Calculated properties

Q: What does PBEsol give for RhCu₅ in P4/mmm (in the unit cell of AuCu₅)?
A: The mean NN distance is 2.546 Å and the mean Rh-site bond distance (CN = 12) is 2.640 Å.

Q: What does SOGGA give for BaFe2C2 in I4/mmm?
A: The minimum optical phonon frequency ω_min at the Γ point (imaginary modes negative) is 94.52 cm-1.

Q: What does r2SCAN give for Nb₂Ni₃RhAl₆ in I4mm (at 20 GPa)?
A: The minimum optical phonon frequency ω_min at the Γ point (imaginary modes negative) is 148.5 cm-1.

Q: What does PBEsol give for NaAg₂YCl₆ in R3̄?
A: The cell volume per atom is 26 Å^3/atom.

Q: What does LDA give for Y₃Au₂Ag in P4/mmm?
A: The density of states N(E) averaged over approximately E_F ± 0.2 eV is 0.593 states/eV per atom.

Task: estimate the r2SCAN+rVV10 result for MgAgAs in P4/nmm.
Answer: cell volume per atom 19 Å^3/atom
When MgAgAs (F-43m) is measured, the volume is 20.25 Å³/atom (diffraction).

Q: What does HSE06+BSE give for ScGa₂AlN₄ in P3m1 ((0001) plane strained biaxially by -4.5%)?
A: The n(589 nm) with excitonic effects is 2.423.

Q: What does evGW0@PBEsol give for AgHS in Aem2?
A: The calculated band-gap energy is 3.3 eV.

Q: What does MEAM (force field) give for MnFe₃ in Pm3̄m?
A: The cell volume per atom is 12 Å^3/atom.

Task: estimate the LDA result for PtCu₂ in Fm3̄m (in the unit cell of PtAl₂).
Answer: minimum optical phonon frequency ω_min at the Γ point (imaginary modes negative) 139.3 cm-1

Q: What does MS2 give for Sc₂Tl₂SSe₃ in P3m1?
A: The calculated band-gap energy is 0.8 eV.

Q: What does r2SCAN give for Au₂ZnGeTe₂Se₂ in P1 (remark: doubtful)?
A: The electron effective mass m* is 0.81 m_e.